formula & space group & case & theory & remark & volume [Å³/atom] & lab value \\
\hline
B$_{2}$Co$_{2}$FeNi & Fmm2, no. 42 & biaxially strained by -2% in the (100) plane & PET-OMat-S (machine-learned potential) & - & 8.6 & - \\
HgIn$_{2}$Se$_{4}$ & I$\bar{4}$, no. 82 & biaxially strained by +0.75% in the (001) plane & PBE & - & 30.8 & unstrained HgIn2Se4 (I-4): volume 28.00 Å³/atom (diffraction) \\
Zr4Ti2NbN7 & R-3m & +1% biaxial strain in the (0001) plane & MACE-MPA-0 (machine-learned potential) & - & 11.4 & - \\
alpha-BiFeO$_{3}$ & - & -1.6% strain applied along the [0001] axis & PET-OMat-S (machine-learned potential) & not the ground state & 12.8 & unstrained BiFeO3 (R3c): volume 12.36 Å³/atom (296 K, diffraction) \\
O$_{8}$Si$_{3}$Sn & C2, no. 5 & - & CHGNet 0.3.0+D3(BJ) (machine-learned potential) & - & 13.9 & - \\
AgCsF$_{3}$ & I4/mcm, no. 140 & biaxially strained by +0.8% in the (001) plane & CHGNet 0.3.0 (machine-learned potential) & - & 19.6 & unstrained AgCsF3 (I4/mcm): volume 17.94 Å³/atom (diffraction) \\
TiMoAl4 & P2/c & - & r²SCAN & - & 15.5 & - \\
Mg2Zn2Si4P3N5 & P1 & - & PBE & - & 13.9 & - \\